[HSE06@PBE] (112̄0)-oriented wurtzite gallium phosphide surface, 5.7 Å thick film: calculated bandgap = 1.8 eV; vs observed: GaP (P63mc): band gap = 2.19 eV (nanostructure, film, 10 K, photoluminescence excitation)
[HSE06 hybrid DFT] GaSF, Sn substituting for Ga in a sheet, 1 in 12 (remark: doubtful): electron affinity = 5.7 eV
[DFT (PBEsol)] (010)-oriented monoclinic B₄PAs₂Sb surface (space group Cm), 5.1 Å thick film: calculated bandgap = 0.0 eV
[MACE-MPA-0 (machine-learned potential)] cubic ScTiIrNi (space group F4̄3m) (remark: without LO-TO splitting): highest-frequency Γ mode without LO–TO splitting = 251 1/cm
[DFT (PBEsol)] monoclinic GaAl₃Sb₄ (space group Pm), indium substituting for gallium, substituted fraction x = 1/4: substitutional energy = 0.1 eV
[DFT (PBEsol)] triclinic KSb₂Se₄ (space group P1̄), neutral antimony monovacancy (3-fold site), 28-atom simulation cell: avg. 1NN radial relaxation around the defect (+ outward, − inward) = -0.285 Å, maximum host-atom displacement Δr_max = 0.889 Å
[HSE06 hybrid DFT] rhombohedral CaLaAsSe (space group R3m), neutral lanthanum on the calcium site, 28-atom simulation cell: calculated maximum bandgap in the neighbourhood of the Fermi energy = 1.132 eV, calculated E_LUMO − E_HOMO = 0.000 eV
[DFT (PBEsol)] Ti6Ga2C (space group Fm-3m), Si substituting for Ga, 1 in 8 (remark: doubtful: the average over energy may be far from the value at the Fermi level itself, and can even change the other way): spin polarization ratio near the Fermi energy = -1.04 %
[r2SCAN meta-GGA] SnGe15 (space group Cm), neutral Li interstitial, 48-atom cell, Sn-rich: defect formation energy = 0.2 eV
[r2SCAN+rVV10] La2Ir2Pt4Zn (space group C2/m): calculated bandgap = 0.0 eV
[r2SCAN meta-GGA] tetragonal Ti₃TaRu₂ (space group P4/mmm), neutral tantalum on the ruthenium site, 24-atom simulation cell: near-Fermi-level density of states (DOS, window half-width ≈ 0.4 eV) = 0.790 states/eV per atom
[DFT (PBEsol)] Heusler Co₂MnGa, nickel substituting for manganese, substituted fraction x = 1/8: a = 5.630 Å, average distance from the dopant site to its 8 nearest neighbors = 2.424 Å, relative change in volume per atom = -0.186 %
[r2SCAN meta-GGA] monoclinic pentamolybdenum trisilicide (space group C2/c), iron substituting for silicon (next to 8 Mo and 2 Si), substituted fraction x = 1/12: substitutional energy = 1.6 eV
[DFT-LDA] 1T-platinum ditelluride, iron substituting for platinum, substituted fraction x = 1/9: near-Fermi-level density of states (DOS, window half-width ≈ 0.4 eV) = 0.433 states/eV per atom
[r2SCAN+rVV10] (001)-oriented orthorhombic HfPtGe surface (space group Pnma), 19.1 Å thick film: workfunction = 4.3 eV
[r2SCAN+SOC] monoclinic Sc₈As₃Se₄ (space group C2/m), aluminum substituting for arsenic (site 2 of 2), substituted fraction x = 1/6 (remark: doubtful: it includes the strain energy of another functional's geometry): substitutional energy = 3.3 eV